tetragonal BaAgIn6 (P4/mmm) was studied in PBEsol, where its mean density of states in a window of roughly ±0.2 eV centred on EF equals 0.277 states/eV per atom. orthorhombic PtCuPTe2 (Cmc21) was studied in mBEEF, where its mean density of states in a window of roughly ±0.2 eV centred on EF equals 0.209 states/eV per atom. ZrRh2Cu (I4/mmm) was studied in r2SCAN, where its mean density of states in a window of roughly ±0.2 eV centred on EF equals 0.817 states/eV per atom and its mean Fermi speed equals 3.060 10⁵ m/s. Within r2SCAN, rhombohedral La3C2 (R-3m) (pressurized to 5 GPa) is found to have a mean density of states in a window of roughly ±0.2 eV centred on EF of 0.461 states/eV per atom. tetragonal NbSn (I4/mmm) (+0.8% uniaxial deformation along [001]) was studied in r2SCAN, where its mean density of states in a window of roughly ±0.2 eV centred on EF equals 0.675 states/eV per atom, its mean Fermi speed equals 3.629 10⁵ m/s, its E_strained − E_unstrained equals 0.687 meV/atom and its σ_uniaxial (tensile > 0) equals 1.345 GPa. orthorhombic B4N2PAs (Pmm2) was studied in SG4, where its mean density of states in a window of roughly ±0.2 eV centred on EF equals 0.028 states/eV per atom. Within HSE03, L10 FePt (P4/mmm) is found to have a mean density of states in a window of roughly ±0.2 eV centred on EF of 0.398 states/eV per atom, a spin polarization near the Fermi level of -46.24 % and a maximum spin magnetic moment on a single atom of 3.365 μB. When it is measured, the ordered moment is 2.8 μB (for Fe, by neutron diffraction, on a bulk sample). Within BLYP, LaNi4Si (Cmmm) (on the lattice of LaNi4Co) is found to have a mean density of states in a window of roughly ±0.2 eV centred on EF of 0.626 states/eV per atom. Within HSEsol, orthorhombic Zr3AlSe (Cmcm) (keeping the Zr3AlS lattice) is found to have a mean density of states in a window of roughly ±0.2 eV centred on EF of 0.526 states/eV per atom. Within HSE06, permingeatite (Cu3SbSe4) (ε = +2% along [001], all other strain components zero) is found to have a mean density of states in a window of roughly ±0.2 eV centred on EF of 0.065 states/eV per atom. rhombohedral Sc4RhAu2Ga (R-3m) was studied in LDA, where its mean density of states in a window of roughly ±0.2 eV centred on EF equals 0.672 states/eV per atom. orthorhombic V5PtC2 (Immm) was studied in r2SCAN, where its mean density of states in a window of roughly ±0.2 eV centred on EF equals 0.910 states/eV per atom.